PBEsol+D3(BJ) run on trigonal InGa₃TeSe₃ (space group P3m1), selenium-site iodine (ISe) (site 2 of 3), substitution level 1/12 (remark: doubtful) finished: calculated widest gap near the Fermi level = 0.247 eV
DFT (LDA) run on tetragonal CaRhBi₂ (100) (space group P4/nmm), 9.0 Å thick film finished: density of states within about 0.2 eV of the Fermi level = 0.350 states/eV per atom
DFT (LDA) run on RhSn4 (space group Ccce), (110) surface, 5.5 Å film finished: density of states within about 0.2 eV of the Fermi level = 0.506 states/eV per atom
EAM (force field) run on rhombohedral Fe₂PtNi (space group R3̄m) finished: bulk modulus = 159 GPa
GAM run on monoclinic Y₂MnNiO₆ (space group C2/m) finished: largest spin moment on one atom = 3.151 μB [lab value: Y2MnNiO6 (P21/c): ordered moment = 3.12 μB (for Mn, 10 K, neutron powder diffraction)]
PET-OMat-S (machine-learned potential) run on monoclinic ZrTi₂NiSi₄ (space group Pm) finished: energy of formation = -0.58 eV per atom
DFT (r2SCAN) run on tetragonal Sr₂Ti₂O₅ (space group P4/mmm) finished: density of states within about 0.4 eV of the Fermi level = 0.327 states/eV per atom
hybrid DFT (HSE06) run on rhombohedral Ba₂PtNi (112̄0) (space group R3m), 4.3 Å thick film finished: net moment = 0.28 μB per atom
DFT (PBEsol) run on CsLiCdO2 (space group C2/m) finished: volume = 17.0 Å³ per atom
DFT (PBEsol) run on monoclinic MgPb₂SnSe₄ (space group C2/m) (remark: doubtful: the gap is so narrow that the bands may be inverted) finished: mean electron mass = 0.20 electron masses
PET-OMat-S (machine-learned potential) run on monoclinic NbMoS₃Se (space group Cm), selenium-site bismuth (BiSe) (next to 3 Mo), substitution level 1/6 (remark: doubtful: it includes the strain energy of another functional's geometry) finished: substitution energy = 1.66 eV
PBEsol+DMFT run on rhombohedral bismuth iron oxide, iron-site beryllium (BeFe), substitution level 1/8 finished: largest lasting moment of a d shell in the paramagnet = 4.649 μB, largest instantaneous moment of a d shell = 4.683 μB